Computed values

In the lab, BeO (bromellite, P63mc) at ambient pressure shows a shear modulus of 162 GPa (isotropic average) and a C11 of 470 GPa (298 K). In the lab, BeO (wurtzite, P63mc) at ambient pressure shows a Young's modulus of 310 GPa (ceramic, 298 K), a C12 of 126.5 GPa (298 K, ultrasonic), a C13 of 88.48 GPa (single crystal, 298 K, adiabatic) and a C33 of 491.6 GPa (298 K, ultrasonic). With PET-OMAD-S (machine-learned potential), we obtain for wurtzite BeO (space group P63mc) (at 6 GPa) a Voigt–Reuss–Hill shear modulus of 150.0 GPa, a polycrystalline Young's modulus (Hill) of 371.3 GPa, an elastic tensor component C11 of 450.6 GPa, an elastic tensor component C12 of 148.9 GPa, an elastic tensor component C13 of 99.87 GPa and an elastic tensor component C33 of 525.9 GPa.
As measured, unstrained Pt (Fm-3m) has a plasma energy of 5.1 eV and a plasma energy of 5.15 eV (Drude fit by eye to infrared optical constants). With r2SCAN, we obtain for Pt (space group Fm-3m) (-3% biaxial strain in the (001) plane) a density of states N(E) averaged over approximately EF ± 0.2 eV of 1.663 states/eV per atom, a mean Fermi velocity ⟨vF⟩ of 4.382 10⁵ m/s, an intraband plasma frequency ωp (isotropic average) of 9.052 eV, a Drude plasma frequency for light polarized in the basal plane of 9.136 eV, an unscreened plasma frequency along c of 8.880 eV and an orientation-averaged ρλ product of 3.661 10⁻¹⁶ Ω m².
Measurements on LaAuGe (P63mc) find a volume of 23.45 Å³/atom (diffraction). Calculations on LaAuGe (space group P6_3mc, No. 186) with PBE yield a volume per atom of 24 Å3/atom.
With GW (G0W0@PBE), we obtain for Al2AsSb (space group P-4m2, No. 115) (+1.5% biaxial strain in the (001) plane) a computed band gap Eg of 1.2 eV.